Simulation summary

DFT-r2SCAN predicts that tetragonal SrMg₄Tl₂ [P4₂/mnm] has a density of 5.36 g/cm³, an energy above competing phases of -4 meV/atom, a cohesive energy of 2.05 eV/atom and a states at Fermi level of 0.50 per eV per atom.
DD-r²SCANH with spin-orbit coupling predicts that orthorhombic SrAl₂S₄ [Cccm] has a computed band gap of 5.84 eV.
DFT-r2SCAN predicts that Ti10Ga3Sb3 [Fmm2] has a largest atomic moment of 0.38 μB, a magnetisation of 0.00 T, a size of the spin polarisation at Fermi level of 0.00 % and a lead of parallel spins over the best other order of -11 meV per magnetic atom.
DD-r²SCANH with spin-orbit coupling gives monoclinic Cd₂Ge₂As₃P [C2] a computed band gap of 0.75 eV.
r²SCAN, with independent particles predicts that calcium-ferrite-type CaCr₂O₄ (gap: own, wavelength: 248, period: 100, width: 30, height: 150) has a film's refractive index n at 248 nm of 2.86 and a film's extinction coefficient k at 248 nm of 0.47.
r²SCAN+rVV10 predicts that orthorhombic PtGeSe [Pca2₁] has a lattice thermal conductivity in its best direction at 300 K by the Boltzmann equation in r2SCAN of 19.24 W/(m K).
Experimentally, YVO4 (I41/amd) has a highest zone-centre phonon of 891 cm⁻¹ (powder, FT-Raman). DFT-HSE06 predicts that zircon-type YVO₄ has a highest vibration at Γ, without the longitudinal shift, in HSE06 of 938 cm⁻¹, a strength of the strongest infrared line in HSE06 of 2881 km/mol per formula unit, a strength per volume of all the infrared lines in HSE06 of 75.92 km/mol per Å³, a share of the strongest infrared line in the strength of all, in HSE06 of 48 % and a frequency of the strongest infrared line in HSE06 of 800 cm⁻¹.
DFT-r2SCAN predicts that a (321)-oriented surface of tetragonal W₅Ge₃ [I4/mcm] has a work function of 4.52 eV.
DFT-r2SCAN gives hexagonal Y₆CoBi₂ [P6̄2m] a width of the hyperbolic range of photon energy of 0.00 eV, a chroma C* of 3, a lightness L* of 70, a redness a* of 3, a yellowness b* of 0.0 and a least plasma energy over polarisations of 1.36 eV.
Boltzmann equation in the hybrid HSE06, with Se's mass set to 32.1 gives CuZn2InSe4 [I-42m] (temperature: 300, mass of: Se, mass: 32.1) a share of the lattice thermal conductivity that is tunnelling between modes at 300 K by the Boltzmann equation in HSE06, with one element's mass changed of 0.86 %, a share of the heat-carrying phonons' scattering that is by four-phonon collisions at 300 K by the Boltzmann equation in HSE06, with one element's mass changed of 21.6 %, a free path beyond which half of the heat is carried at 300 K by the Boltzmann equation in HSE06, with one element's mass changed of 251.3 nm, a lattice thermal conductivity along a at 300 K by the Boltzmann equation in HSE06, with one element's mass changed of 12.55 W/(m K), a lattice thermal conductivity along b at 300 K by the Boltzmann equation in HSE06, with one element's mass changed of 12.55 W/(m K) and a lattice thermal conductivity along c at 300 K by the Boltzmann equation in HSE06, with one element's mass changed of 12.52 W/(m K).
G0W0 from r²SCAN gives hexagonal Li₂O₂ [P6₃/mmc] a computed excess of the least direct gap over the band gap by G0W0, before the exciton of 0.00 eV.
HSE06 with spin-orbit coupling gives cubic Ga₈Sb₇As [F4̄3m] a band gap by HSE06 with spin-orbit coupling of 0.09 eV and an inversion energy by HSE06 (negative if inverted) of 0.09 eV.